First-principles data

Ti$_2$SnSrO$_6$ (space group P4/mmm), at p = 2 GPa; GGA-PBE; theoretical band gap: 1.55 eV
Zr$_2$AuScO$_6$ (space group I$\bar{4}$2m); RPBE (remark: doubtful: the gap is so narrow that the bands may be crossed or inverted); theoretical minimum direct band gap: 0.929 eV
RuTa3O8 (space group R-3), on the lattice of RuIr3O8; GGA-PBEsol (remark: doubtful: the average over energy may be far from the value at the Fermi level itself, and can even change the other way); average DOS within approximately ±0.4 eV of the Fermi level: 0.373 states/eV per atom
Ti$_2$GeO$_2$, ultrathin sheet, lattice fixed to that of V$_2$GeO$_2$; optB88-vdW; conduction band minimum below the vacuum level: 5.23 eV
LiAu2Sb2 (space group I4/mmm), at 0.5 GPa; GGA-PBE; average DOS within approximately ±0.2 eV of the Fermi level: 0.285 states/eV per atom
gamma-GaSe (space group R3m), ε$_{biax}$ = +3% in the (0001) plane; rVV10; energy relative to the unstrained structure: 13.21 meV/atom; average in-plane normal stress (+ tensile, − compressive): 2.618 GPa
AlGa$_3$As$_4$ (space group Pmm2), ε$_{biax}$ = +2% in the (100) plane; GGA-PBEsol; min. optical phonon freq. at Γ (imag. as negative): 71.67 cm-1
wurtzite CdS (space group P6$_3$mc); r²SCAN+D3(BJ); formation enthalpy: -0.85 eV per atom [measured: formation enthalpy -0.839 eV/atom (greenockite, 298.15 K)]
MgZnO2 (space group R3m), +1.2% biaxial strain in the (0001) plane; r²SCAN+D3(BJ)-ATM; energy relative to the unstrained structure: 2.796 meV/atom; average in-plane normal stress (+ tensile, − compressive): 3.151 GPa
WC-type MoP, +1.6% [0001] uniaxial strain; r²SCAN; mean atomic volume: 14.6 Å³/atom [measured: unstrained MoP (P-6m2): volume 14.35 Å³/atom (diffraction)]
MnCdCl$_4$, ultrathin sheet, +2.4% in-plane biaxial strain; HSE; conduction band minimum below the vacuum level: 3.32 eV
Ge2SSe3 (space group C2), -0.8% uniaxial strain along [001]; GGA-PBE (remark: without LO-TO splitting); highest-frequency Γ mode without LO–TO splitting: 347 cm-1
tetragonal WSi$_2$ (space group I4/mmm), uniaxial [100] strain of -3%, laterally clamped; LAK; average DOS within approximately ±0.2 eV of the Fermi level: 0.071 states/eV per atom; energy relative to the unstrained structure: 18.18 meV/atom; σ$_{uniaxial}$ (tensile > 0): -14.84 GPa
Sc$_2$YN$_3$ (space group P$\bar{3}$m1); r²SCAN; theoretical density: 4.884 g/cm3; mean nearest-neighbour distance: 2.307 Å
SrSnNb2O6 (space group P4/mmm); MACE-MPA-0 (machine-learned potential) (remark: without LO-TO splitting); highest-frequency Γ mode without LO–TO splitting: 546 cm-1
K2LiVS4 (space group Fddd), -2% biaxial strain in the (001) plane; GGA-PBEsol; a: 5.648 Å; lattice constant b: 12.34 Å; lattice parameter c: 22.25 Å; theoretical density: 2.265 g/cm3; mean nearest-neighbour distance: 2.448 Å; minimum distance from V to its nearest neighbors: 2.146 Å
GeSnBr$_2$I$_2$ (space group R3m), +2.4% [1$\bar{1}$00] uniaxial strain; GGA-PBE; electron effective mass m*: 0.38 m_e
cubic perovskite TiBaO$_3$; revPBE; electron effective mass m*: 0.58 m_e [measured: TiBaO3 (P4mm): electron mass 6.5 m_e]
CuCo2AlO4 (space group C2/m); GGA-PBE; mean atomic volume: 10.3 Å³/atom
AlBN$_2$ (space group P3m1); rev-vdW-DF2 (remark: doubtful: it includes the strain energy of another functional's geometry); formation enthalpy: -1.11 eV per atom
SnSi$_5$ (space group P3m1), shear strain of +1.2% between the [0001] and [11$\bar{2}$0] directions; r²SCAN; energy relative to the unstrained structure: 0.514 meV/atom; tangential stress: 0.612 GPa
SnZnMgO$_4$ (space group Imma), ε$_{biax}$ = +1.6% in the (001) plane; rigid-ion Morse (force field); mean atomic volume: 11.4 Å³/atom
BiTiSr$_2$O$_6$ (space group P4/mmm); SevenNet-0 (machine-learned potential); formation enthalpy: -2.40 eV per atom
TaNbAsP (space group Cm), -0.75% uniaxial strain along [010]; GGA-PBEsol; mean atomic volume: 16.3 Å³/atom
TiHfO$_4$ (space group P2$_1$/c); GGA-PBEsol; theoretical minimum direct band gap: 2.108 eV
Sn4Ge3Si5 (space group Cm); SevenNet-l3i5 (machine-learned potential); mean atomic volume: 27.4 Å³/atom
Sr2HfPbO6 (space group I4/m); r²SCAN (remark: doubtful: it includes the strain energy of another functional's geometry); formation enthalpy: -2.83 eV per atom
RbCsF$_2$ (space group P4/mmm); GGA-PBEsol; electron effective mass m*: 0.42 m_e
SnC$_3$O$_8$ (space group C2); r²SCAN; mean atomic volume: 9.3 Å³/atom
cubic perovskite SnPbO$_3$, at p = 9 GPa; GGA-PBEsol (remark: doubtful); hole effective mass (harmonic mean over directions): 1.413 m_e
L12 PdCu3 (space group Pm-3m), -2% biaxial strain in the (001) plane; MEAM (force field); energy relative to the unstrained structure: 4.479 meV/atom; average in-plane normal stress (+ tensile, − compressive): -3.116 GPa
Ga$_2$InAs$_3$ (space group C222$_1$); MACE-MPA-0+D3(BJ) (machine-learned potential); mean atomic volume: 24.8 Å³/atom